{"compound": "zinc-blende ZnS", "space_group": "F-43m, no. 216", "method": "DFT (PBEsol)", "lattice constant a [Å]": 5.355, "density [g/cm³]": 4.215, "mean distance to the nearest neighbour [Å]": 2.319, "shortest distance from S to its first shell of neighbours [Å]": 2.319, "longest distance from S to its first shell of neighbours [Å]": 2.319, "experiment": "a = 5.41 Å (quoted from Landolt-Börnstein), density 4.1 g/cm³ (sphalerite)"}
{"compound": "ZnSe", "system": "uniaxial strain ε = +2% along [111]", "method": "DFT (PBEsol)", "lattice constant a [Å]": 5.650, "density [g/cm³]": 5.317, "mean distance to the nearest neighbour [Å]": 2.443, "shortest distance from Se to its first shell of neighbours [Å]": 2.443, "longest distance from Se to its first shell of neighbours [Å]": 2.459, "mean transverse strain [%]": -0.468, "experiment": "unstrained ZnSe (F-43m): density 5.27 g/cm³ (300 K); unstrained ZnSe (cubic, F-43m): a = 5.668 Å (300 K)"}
{"compound": "NaAlSi", "space_group": "P4/nmm", "system": "+1% biaxial strain in the (001) plane", "method": "DFT (PBEsol)", "lattice constant a [Å]": 4.147, "lattice constant c [Å]": 7.259, "density [g/cm³]": 2.076, "mean distance to the nearest neighbour [Å]": 2.749, "shortest distance from Na to its first shell of neighbours [Å]": 3.108, "longest distance from Na to its first shell of neighbours [Å]": 3.544, "experiment": "unstrained NaAlSi (anti-PbFCl type, tetragonal, P4/nmm): a = 4.122, c = 7.363 Å (XRD)"}
{"compound": "cubic CsO4Cl", "method": "r2SCAN meta-GGA", "lattice constant a [Å]": 7.865, "density [g/cm³]": 3.172, "mean distance to the nearest neighbour [Å]": 1.760, "experiment": "a = 7.97 Å (cubic KClO4 type, form stable above about 220 C); CsO4Cl (Pnma): density 3.33 g/cm³ (277 K)"}